Relaxed structures from a DFT study of interstitial Cr in AlSb (F-43m)

They can include metastable forms and reference structures, such as a clean host or a free molecule. Learned potentials proposed many of the starting structures, and made any amorphous part.

A periodic cell (Al27CrSb27, charge -1, net moment 5 μB), relaxed in DD-RSH-CAM with forces of up to 0.11 eV/Å left:
55
Lattice="9.2372 0 -9.2372 0 9.2372 -9.2372 9.2372 9.2372 0" pbc="T T T"
Sb 10.728 10.802 -16.994
Sb 16.86 16.976 -17.021
Sb 13.793 13.846 -16.894
Al 18.417 15.454 -15.462
Al 12.261 9.272 -15.436
Al 15.326 12.295 -15.375
Sb 10.715 7.72 -13.931
Sb 7.653 10.801 -13.915
Sb 13.792 10.788 -13.87
Sb 10.739 13.898 -13.907
Sb 16.89 13.893 -13.867
Sb 13.828 16.976 -13.881
Al 12.27 6.241 -12.374
Al 9.211 9.273 -12.383
Al 15.339 9.284 -12.354
Al 12.282 12.355 -12.362
Al 9.217 3.128 -12.325
Al 15.363 15.435 -12.33
Sb 13.726 7.84 -10.917
Sb 7.749 13.849 -10.853
Sb 10.779 4.673 -10.804
Sb 7.686 7.745 -10.812
Sb 4.608 10.829 -10.8
Sb 10.775 10.79 -10.849
Sb 16.911 10.804 -10.816
Sb 13.832 13.885 -10.81
Sb 10.765 16.976 -10.817
Cr 15.187 6.199 -9.457
Al 9.228 6.202 -9.266
Al 18.434 9.244 -9.266
Al 6.14 9.271 -9.268
Al 12.291 9.285 -9.304
Al 9.266 12.297 -9.319
Al 15.374 12.34 -9.271
Al 12.312 15.434 -9.279
Al 12.3 3.112 -9.244
Al 7.477 14.027 -7.925
Sb 10.774 13.892 -7.751
Sb 7.671 4.663 -7.737
Sb 4.595 7.744 -7.722
Sb 10.778 7.742 -7.732
Sb 7.687 10.802 -7.72
Sb 13.829 10.805 -7.732
Al 3.084 3.13 -6.189
Al 9.204 3.103 -6.204
Al 6.141 6.201 -6.181
Al 12.291 6.183 -6.175
Al 15.38 9.246 -6.21
Al 9.227 9.251 -6.179
Sb 10.755 10.835 -4.654
Sb 4.604 4.675 -4.626
Sb 7.673 7.742 -4.629
Al 3.062 0.056 -3.109
Al 6.165 3.113 -3.107
Al 9.233 6.184 -3.118

A periodic cell (Al27CrSb27, charge +4, net moment 2 μB), relaxed in DD-RSH-CAM with forces of up to 0.13 eV/Å left:
55
Lattice="9.2372 0 -9.2372 0 9.2372 -9.2372 9.2372 9.2372 0" pbc="T T T"
Sb 10.807 10.79 -16.908
Sb 13.862 13.843 -16.94
Sb 16.917 16.909 -16.921
Al 9.239 6.168 -15.366
Al 12.302 9.242 -15.358
Al 15.391 12.332 -15.389
Sb 13.861 10.775 -13.857
Sb 10.726 13.801 -13.897
Sb 16.929 13.847 -13.853
Sb 13.894 16.986 -13.92
Sb 10.765 7.692 -13.838
Sb 7.692 10.788 -13.805
Al 9.246 3.099 -12.305
Al 6.213 6.175 -12.313
Al 12.299 6.17 -12.304
Al 9.232 9.236 -12.302
Al 15.372 9.238 -12.311
Al 12.305 12.275 -12.308
Cr 12.333 15.469 -12.289
Sb 10.768 4.622 -10.77
Sb 7.684 7.712 -10.752
Sb 13.85 7.684 -10.778
Sb 10.758 10.768 -10.767
Sb 16.918 10.781 -10.806
Sb 7.687 13.843 -10.761
Sb 4.627 10.788 -10.743
Sb 13.887 13.793 -10.711
Sb 10.7 16.979 -10.707
Al 12.305 9.232 -9.255
Al 12.302 3.104 -9.24
Al 9.235 6.173 -9.245
Al 15.379 6.166 -9.243
Al 6.154 9.261 -9.208
Al 9.231 12.33 -9.227
Al 9.152 0.108 -9.134
Al 6.23 3.02 -9.148
Al 3.07 6.175 -9.144
Sb 7.685 4.666 -7.683
Sb 4.617 7.718 -7.669
Sb 10.759 7.705 -7.705
Sb 7.697 10.786 -7.689
Sb 13.796 10.785 -7.706
Sb 10.749 13.849 -7.675
Al 6.226 0.118 -6.231
Al 9.154 3.032 -6.214
Al 12.308 6.163 -6.224
Al 9.223 9.252 -6.16
Al 3.072 3.103 -6.133
Al 6.128 6.174 -6.127
Sb 4.601 4.622 -4.601
Sb 7.687 7.707 -4.621
Sb 10.748 10.784 -4.63
Al 3.065 0.091 -3.055
Al 6.131 3.105 -3.066
Al 9.168 6.169 -3.071

A periodic cell (Al27CrSb27, charge -2, net moment 4 μB), relaxed in DD-RSH-CAM:
55
Lattice="9.2372 0 -9.2372 0 9.2372 -9.2372 9.2372 9.2372 0" pbc="T T T"
Sb 10.731 10.805 -16.994
Sb 16.835 16.977 -17.045
Sb 13.793 13.861 -16.887
Al 12.24 9.246 -15.432
Al 15.321 12.309 -15.359
Sb 10.655 7.672 -13.994
Sb 7.65 10.804 -13.911
Sb 13.778 10.781 -13.881
Sb 10.736 13.906 -13.902
Sb 13.835 16.976 -13.868
Sb 16.881 13.887 -13.826
Al 12.238 6.252 -12.406
Al 9.216 9.246 -12.406
Al 15.329 9.285 -12.356
Al 12.284 12.354 -12.361
Al 9.216 3.124 -12.303
Al 6.132 6.195 -12.303
Sb 13.707 7.832 -10.935
Sb 10.763 10.784 -10.865
Sb 10.783 4.682 -10.8
Sb 7.69 7.761 -10.798
Sb 4.613 10.846 -10.794
Sb 16.918 10.79 -10.813
Sb 7.747 13.864 -10.845
Sb 13.846 13.88 -10.805
Sb 10.781 16.976 -10.804
Cr 15.164 6.187 -9.469
Al 3.115 6.193 -9.274
Al 9.233 6.206 -9.262
Al 18.44 9.232 -9.259
Al 6.151 9.291 -9.258
Al 12.288 9.288 -9.313
Al 9.285 12.312 -9.322
Al 15.382 12.328 -9.266
Al 12.298 3.119 -9.233
Al 7.46 14.032 -7.943
Sb 10.822 13.888 -7.767
Sb 7.675 4.664 -7.732
Sb 4.614 7.763 -7.717
Sb 10.775 7.759 -7.729
Sb 7.696 10.832 -7.71
Sb 13.834 10.794 -7.729
Al 9.116 15.353 -6.294
Al 3.108 3.127 -6.193
Al 9.209 3.098 -6.197
Al 6.147 6.206 -6.175
Al 12.28 6.192 -6.169
Al 15.382 9.234 -6.205
Al 9.236 9.271 -6.171
Sb 4.609 4.684 -4.623
Sb 7.679 7.757 -4.628
Sb 10.768 10.853 -4.642
Al 3.07 0.058 -3.099
Al 6.172 3.119 -3.106
Al 9.238 6.193 -3.115

A periodic cell (Al27CrSb27, charge -4, net moment 2 μB), relaxed in DD-RSH-CAM with forces of up to 0.19 eV/Å left:
55
Lattice="9.2372 0 -9.2372 0 9.2372 -9.2372 9.2372 9.2372 0" pbc="T T T"
Sb 13.95 13.743 -16.974
Sb 16.933 16.933 -16.937
Sb 10.784 10.819 -16.844
Al 9.682 12.438 -14.919
Sb 10.779 7.721 -13.859
Sb 7.724 10.836 -13.867
Sb 16.96 13.789 -13.866
Sb 14.058 16.988 -13.916
Sb 13.669 10.972 -13.778
Al 11.45 12.716 -12.917
Cr 12.102 15.304 -12.508
Al 15.239 9.356 -12.359
Al 9.197 9.24 -12.291
Al 6.111 12.213 -12.28
Al 15.402 15.3 -12.276
Al 12.349 18.247 -12.252
Al 9.38 15.122 -12.087
Sb 10.716 10.974 -10.943
Sb 13.755 13.69 -10.89
Sb 10.787 4.546 -10.795
Sb 7.726 7.622 -10.751
Sb 13.849 7.71 -10.81
Sb 4.625 10.63 -10.736
Sb 16.845 10.833 -10.745
Sb 7.634 13.727 -10.666
Sb 10.69 16.964 -10.563
Al 12.352 9.466 -9.524
Al 6.213 3.267 -9.165
Al 3.154 6.089 -9.244
Al 9.304 6.107 -9.178
Al 15.376 6.157 -9.247
Al 3.09 12.22 -9.247
Al 9.158 0.118 -9.144
Al 6.226 9.166 -9.143
Al 9.187 12.164 -9.13
Sb 10.95 7.884 -8.006
Sb 13.877 10.841 -7.765
Sb 10.782 13.803 -7.695
Sb 4.666 7.606 -7.63
Sb 7.874 4.544 -7.506
Sb 7.848 10.517 -7.48
Al 12.602 6.387 -6.468
Al 6.239 0.096 -6.228
Al 9.252 15.369 -6.158
Al 3.17 9.253 -6.147
Al 6.194 12.146 -6.129
Al 12.286 12.218 -6.126
Al 6.26 6.13 -6.038
Al 9.423 8.692 -5.944
Sb 10.268 5.965 -5.378
Sb 4.603 4.554 -4.602
Sb 10.821 10.579 -4.584
Sb 7.609 7.646 -4.28
Al 3.065 6.135 -3.089
Al 9.259 12.191 -3.1

A periodic cell (Al27CrSb27, charge -4, net moment 4 μB), relaxed in DD-RSH-CAM:
55
Lattice="9.2372 0 -9.2372 0 9.2372 -9.2372 9.2372 9.2372 0" pbc="T T T"
Sb 10.767 10.817 -16.869
Sb 13.92 13.77 -16.941
Sb 16.957 16.899 -16.945
Al 9.699 12.442 -14.92
Sb 10.774 7.7 -13.858
Sb 7.748 10.8 -13.89
Sb 14.101 16.995 -13.886
Sb 13.664 10.957 -13.849
Sb 16.959 13.786 -13.833
Al 11.616 12.674 -12.988
Cr 12.073 15.362 -12.584
Al 9.194 9.218 -12.277
Al 15.17 9.435 -12.278
Al 6.146 12.194 -12.303
Al 15.381 15.287 -12.238
Al 12.367 18.207 -12.246
Sb 10.761 10.944 -10.972
Sb 13.735 13.652 -10.893
Sb 10.789 4.543 -10.771
Sb 13.843 7.691 -10.796
Sb 7.731 7.602 -10.728
Sb 4.643 10.63 -10.747
Sb 16.872 10.832 -10.72
Sb 7.686 13.748 -10.725
Sb 10.739 16.962 -10.522
Al 12.356 9.442 -9.486
Al 6.233 3.261 -9.155
Al 3.107 12.215 -9.239
Al 9.228 12.171 -9.177
Al 12.396 15.279 -9.231
Al 6.163 15.355 -9.249
Al 9.174 0.093 -9.136
Al 9.3 6.093 -9.14
Al 6.239 9.167 -9.15
Sb 10.972 7.84 -7.973
Sb 13.9 10.829 -7.77
Sb 10.794 13.766 -7.673
Sb 4.67 7.599 -7.649
Sb 7.896 4.481 -7.489
Sb 7.863 10.552 -7.518
Al 6.259 0.07 -6.258
Al 12.53 6.354 -6.316
Al 3.13 9.223 -6.184
Al 6.217 12.184 -6.156
Al 6.258 6.094 -6.073
Al 12.3 12.175 -6.113
Al 9.257 15.332 -6.148
Al 9.424 8.727 -5.972
Sb 10.12 6.045 -5.319
Sb 4.612 4.536 -4.605
Sb 10.824 10.562 -4.556
Sb 7.459 7.815 -4.403
Al 3.067 6.112 -3.087
Al 9.276 12.19 -3.086
Al 9.142 6.273 -2.878

A periodic cell (Al27CrSb27, charge -3, net moment 3 μB), relaxed in DD-RSH-CAM with forces of up to 0.10 eV/Å left:
55
Lattice="9.2372 0 -9.2372 0 9.2372 -9.2372 9.2372 9.2372 0" pbc="T T T"
Sb 10.744 10.819 -16.991
Sb 16.86 16.986 -17.024
Sb 13.806 13.907 -16.911
Al 12.247 9.242 -15.443
Al 15.326 12.336 -15.375
Sb 10.655 7.674 -13.999
Sb 7.661 10.796 -13.906
Sb 13.775 10.803 -13.9
Sb 10.745 13.901 -13.897
Sb 16.879 13.883 -13.801
Sb 13.841 16.969 -13.848
Al 12.231 6.251 -12.415
Al 9.226 9.235 -12.392
Al 15.325 9.296 -12.382
Al 12.286 12.366 -12.356
Al 9.211 3.113 -12.291
Al 6.143 6.182 -12.274
Sb 13.697 7.846 -10.961
Sb 10.76 10.795 -10.859
Sb 7.744 13.863 -10.864
Sb 10.786 4.679 -10.803
Sb 7.691 7.765 -10.784
Sb 4.614 10.833 -10.791
Sb 16.907 10.78 -10.805
Sb 13.844 13.871 -10.796
Sb 10.771 16.966 -10.817
Cr 15.202 6.249 -9.486
Al 9.233 6.194 -9.259
Al 12.278 9.281 -9.312
Al 9.272 12.324 -9.314
Al 15.385 12.334 -9.263
Al 12.332 15.417 -9.278
Al 12.317 3.125 -9.235
Al 6.148 9.295 -9.249
Al 7.44 14.037 -7.963
Sb 10.815 13.883 -7.753
Sb 7.676 4.655 -7.724
Sb 4.614 7.748 -7.726
Sb 10.767 7.758 -7.722
Sb 7.688 10.827 -7.706
Sb 13.839 10.782 -7.73
Al 9.11 15.339 -6.279
Al 3.102 3.105 -6.194
Al 9.213 3.109 -6.191
Al 6.145 6.189 -6.175
Al 12.287 6.192 -6.161
Al 15.38 9.226 -6.192
Al 9.229 9.284 -6.177
Sb 4.601 4.669 -4.626
Sb 7.677 7.761 -4.641
Sb 10.764 10.841 -4.639
Al 3.067 0.06 -3.098
Al 6.169 3.109 -3.116
Al 9.224 6.177 -3.142
Al 9.219 9.238 -0.026

A periodic cell (Al27CrSb27, charge +3, net moment 3 μB), relaxed in DD-RSH-CAM:
55
Lattice="9.2372 0 -9.2372 0 9.2372 -9.2372 9.2372 9.2372 0" pbc="T T T"
Sb 10.758 10.779 -16.951
Sb 13.836 13.86 -16.989
Sb 16.922 16.93 -16.944
Al 9.221 6.197 -15.401
Al 12.284 9.282 -15.4
Al 15.405 18.462 -15.403
Sb 10.773 7.708 -13.852
Sb 7.679 10.774 -13.853
Sb 13.845 10.847 -13.845
Sb 10.79 13.858 -13.85
Cr 13.846 13.855 -13.848
Sb 16.901 13.859 -13.842
Sb 13.844 16.88 -13.847
Al 9.223 3.066 -12.287
Al 12.312 6.18 -12.324
Al 9.229 9.256 -12.343
Al 15.406 9.281 -12.289
Al 12.286 18.462 -12.289
Al 6.23 6.237 -12.173
Al 12.228 12.282 -12.173
Sb 10.766 4.632 -10.795
Sb 13.843 7.714 -10.794
Sb 4.614 10.77 -10.795
Sb 7.692 13.854 -10.789
Sb 7.749 7.761 -10.7
Sb 10.715 10.732 -10.715
Sb 16.931 10.781 -10.742
Sb 13.854 13.862 -10.703
Sb 10.768 16.931 -10.748
Al 6.174 3.063 -9.179
Al 9.227 6.124 -9.226
Al 3.047 6.196 -9.181
Al 18.463 9.237 -9.228
Al 6.106 9.255 -9.221
Al 12.344 9.255 -9.231
Al 9.226 12.367 -9.225
Sb 10.707 7.757 -7.751
Sb 7.688 4.629 -7.658
Sb 4.609 7.714 -7.657
Sb 7.737 10.73 -7.737
Sb 13.84 10.769 -7.66
Sb 10.761 13.855 -7.663
Al 12.225 6.235 -6.279
Al 6.228 12.282 -6.279
Al 9.232 3.064 -6.167
Al 3.069 3.094 -6.135
Al 6.143 6.179 -6.13
Al 9.226 9.253 -6.109
Sb 4.608 4.62 -4.608
Sb 7.679 7.707 -4.599
Sb 10.775 10.775 -4.601
Al 6.149 3.095 -3.083
Al 9.233 6.195 -3.053
Al 3.041 3.063 -0.039
Al 6.168 6.195 -0.036

A periodic cell (Al27CrSb27, charge +4, net moment 4 μB), relaxed in DD-RSH-CAM:
55
Lattice="9.2372 0 -9.2372 0 9.2372 -9.2372 9.2372 9.2372 0" pbc="T T T"
Sb 10.765 10.767 -16.954
Sb 13.851 13.843 -16.981
Sb 16.942 16.914 -16.949
Al 9.248 6.19 -15.413
Al 12.3 9.286 -15.409
Al 15.414 18.454 -15.413
Sb 10.794 7.693 -13.865
Sb 7.683 10.753 -13.859
Sb 13.856 10.844 -13.856
Sb 10.775 13.843 -13.86
Cr 13.855 13.847 -13.86
Sb 16.938 13.843 -13.853
Sb 13.855 16.854 -13.858
Al 9.24 9.247 -12.356
Al 15.413 9.285 -12.302
Al 12.298 18.454 -12.301
Al 6.255 6.224 -12.195
Al 12.219 12.28 -12.191
Sb 10.787 4.613 -10.8
Sb 13.863 7.696 -10.802
Sb 4.621 10.75 -10.801
Sb 16.946 10.769 -10.759
Sb 7.698 13.836 -10.79
Sb 10.77 16.915 -10.763
Sb 7.761 7.742 -10.712
Sb 10.726 10.71 -10.726
Sb 13.862 13.846 -10.731
Al 6.18 3.062 -9.202
Al 9.238 6.118 -9.237
Al 3.057 6.19 -9.205
Al 6.118 9.247 -9.233
Al 12.357 9.248 -9.242
Al 9.238 12.355 -9.238
Sb 10.717 7.74 -7.762
Sb 7.688 4.613 -7.674
Sb 4.612 7.697 -7.673
Sb 7.749 10.709 -7.75
Sb 13.854 10.751 -7.674
Sb 10.777 13.836 -7.684
Al 12.221 6.223 -6.28
Al 6.259 12.279 -6.282
Al 3.081 3.092 -6.151
Al 9.226 3.062 -6.176
Al 6.147 6.179 -6.144
Al 9.236 9.246 -6.12
Sb 4.62 4.6 -4.618
Sb 7.681 7.693 -4.609
Sb 10.792 10.754 -4.616
Al 0.012 3.063 -3.062
Al 6.157 3.092 -3.087
Al 3.091 6.179 -3.094
Al 9.228 6.19 -3.062
Al -0.001 0.001 -0.001
Al 3.058 3.06 -0.036
Al 6.181 6.189 -0.033

A periodic cell (Al27CrSb27, charge +3, net moment 5 μB), relaxed in DD-RSH-CAM with forces of up to 0.13 eV/Å left:
55
Lattice="9.2372 0 -9.2372 0 9.2372 -9.2372 9.2372 9.2372 0" pbc="T T T"
Sb 10.802 10.785 -16.91
Sb 13.855 13.843 -16.933
Sb 16.924 16.902 -16.925
Al 9.24 6.173 -15.371
Al 12.309 9.237 -15.371
Al 15.387 12.329 -15.39
Sb 13.855 10.769 -13.855
Sb 10.731 13.802 -13.882
Sb 16.931 13.84 -13.855
Sb 13.914 16.992 -13.921
Sb 10.772 7.691 -13.839
Sb 7.701 10.785 -13.808
Al 9.239 3.102 -12.306
Al 6.191 6.178 -12.318
Al 12.304 6.166 -12.307
Al 9.24 9.236 -12.302
Al 15.371 9.236 -12.31
Al 12.304 12.281 -12.306
Cr 12.327 15.49 -12.283
Sb 10.768 4.616 -10.77
Sb 7.688 7.704 -10.755
Sb 13.838 7.69 -10.775
Sb 4.621 10.778 -10.754
Sb 10.755 10.768 -10.755
Sb 16.911 10.782 -10.801
Sb 7.68 13.844 -10.757
Sb 13.888 13.788 -10.723
Sb 10.691 16.993 -10.697
Al 6.213 3.045 -9.16
Al 12.306 3.104 -9.239
Al 3.057 6.179 -9.181
Al 9.239 6.174 -9.241
Al 15.37 6.173 -9.242
Al 12.302 9.236 -9.242
Al 6.156 9.26 -9.216
Al 9.223 12.331 -9.225
Al 9.148 0.118 -9.145
Sb 7.691 4.654 -7.683
Sb 4.618 7.704 -7.683
Sb 10.755 7.704 -7.692
Sb 7.689 10.782 -7.687
Sb 13.81 10.78 -7.7
Sb 10.757 13.841 -7.68
Al 6.229 0.117 -6.225
Al 9.172 3.048 -6.202
Al 12.314 6.176 -6.195
Al 9.218 9.257 -6.157
Al 3.07 3.103 -6.136
Al 6.134 6.175 -6.134
Sb 4.604 4.617 -4.605
Sb 7.684 7.703 -4.618
Sb 10.755 10.776 -4.621
Al 3.069 0.07 -3.068
Al 6.135 3.105 -3.068
Al 9.183 6.175 -3.06

A periodic cell (Al27CrSb27, net moment 4 μB), relaxed in HSE06 with forces of up to 0.14 eV/Å left:
55
Lattice="9.2372 0 -9.2372 0 9.2372 -9.2372 9.2372 9.2372 0" pbc="T T T"
Al 12.266 12.269 -18.389
Sb 10.735 10.732 -16.909
Sb 13.833 13.878 -16.885
Sb 16.934 16.937 -16.935
Al 15.388 12.309 -15.39
Sb 10.735 7.717 -13.897
Sb 7.726 10.732 -13.895
Sb 13.858 10.771 -13.853
Sb 10.777 13.845 -13.858
Sb 16.926 13.851 -13.845
Sb 13.84 16.934 -13.848
Al 12.264 6.208 -12.368
Al 6.243 12.268 -12.365
Al 9.234 9.226 -12.294
Al 12.314 12.307 -12.316
Al 15.387 15.397 -12.312
Sb 10.786 4.626 -10.77
Sb 7.694 7.692 -10.766
Sb 13.849 7.722 -10.787
Sb 4.621 10.808 -10.777
Sb 10.779 10.77 -10.773
Sb 16.934 10.784 -10.777
Sb 7.745 13.879 -10.802
Sb 13.854 13.853 -10.779
Sb 10.785 16.934 -10.792
Al 6.158 3.082 -9.234
Al 9.243 6.163 -9.217
Al 6.162 9.246 -9.233
Al 12.313 9.233 -9.226
Al 9.242 12.312 -9.244
Al 6.179 15.392 -9.218
Al 12.32 15.396 -9.244
Sb 7.699 4.623 -7.695
Sb 4.628 7.693 -7.7
Sb 10.777 7.708 -7.686
Sb 7.695 10.792 -7.699
Sb 13.856 10.782 -7.695
Sb 10.784 13.854 -7.703
Al 3.078 3.074 -6.152
Al 9.237 3.081 -6.159
Al 6.177 6.162 -6.152
Al 3.099 9.228 -6.161
Al 9.232 9.243 -6.166
Al 15.366 9.212 -6.164
Al 9.218 15.365 -6.173
Al 12.287 6.152 -6.141
Sb 4.626 4.625 -4.608
Sb 7.71 7.708 -4.62
Sb 10.774 10.779 -4.622
Al 3.076 0.011 -3.081
Al 0.005 3.073 -3.079
Al 9.257 6.152 -3.109
Al 6.17 9.233 -3.084
Cr 4.638 4.643 -1.51
Al 9.228 9.213 -0.032

A periodic cell (Al27CrSb27, net moment 4 μB), relaxed in DD-RSH-CAM with forces of up to 0.18 eV/Å left:
55
Lattice="9.2372 0 -9.2372 0 9.2372 -9.2372 9.2372 9.2372 0" pbc="T T T"
Sb 10.775 10.78 -16.938
Sb 13.864 13.867 -16.939
Sb 16.947 16.944 -16.939
Al 6.173 9.232 -15.402
Al 12.314 9.246 -15.398
Al 9.24 12.307 -15.397
Sb 10.786 7.698 -13.867
Sb 7.696 10.786 -13.856
Sb 13.86 10.798 -13.851
Sb 16.969 13.87 -13.871
Sb 13.847 16.959 -13.862
Sb 10.774 13.865 -13.847
Cr 13.879 13.875 -13.841
Al 6.195 6.181 -12.277
Al 3.072 9.233 -12.3
Al 9.232 9.218 -12.349
Al 9.236 15.401 -12.297
Al 12.257 12.252 -12.238
Sb 10.786 4.617 -10.784
Sb 7.716 7.716 -10.761
Sb 13.861 7.695 -10.78
Sb 4.619 10.785 -10.778
Sb 16.933 10.791 -10.78
Sb 7.701 13.858 -10.775
Sb 10.772 16.944 -10.765
Sb 10.733 10.731 -10.744
Sb 13.839 13.872 -10.745
Al 9.226 6.124 -9.249
Al 6.125 9.217 -9.243
Al 12.339 9.229 -9.24
Al 18.469 9.242 -9.242
Al 3.078 12.307 -9.235
Al 9.236 12.318 -9.238
Al 15.393 12.306 -9.23
Al 6.179 15.401 -9.239
Al 12.293 15.394 -9.222
Sb 7.692 4.616 -7.688
Sb 4.607 7.699 -7.689
Sb 10.735 7.723 -7.741
Sb 7.729 10.731 -7.744
Sb 13.857 10.773 -7.692
Sb 10.775 13.85 -7.698
Al 6.152 6.159 -6.154
Al 12.258 6.208 -6.217
Al 6.237 12.253 -6.22
Al 12.316 12.31 -6.159
Al 9.251 15.393 -6.181
Al 9.235 9.228 -6.139
Sb 4.619 4.615 -4.622
Sb 7.696 7.696 -4.614
Sb 10.782 10.771 -4.619
Al 6.16 3.082 -3.078
Al 3.086 6.156 -3.087
Al 6.165 9.239 -3.072
Al 9.246 12.304 -3.082
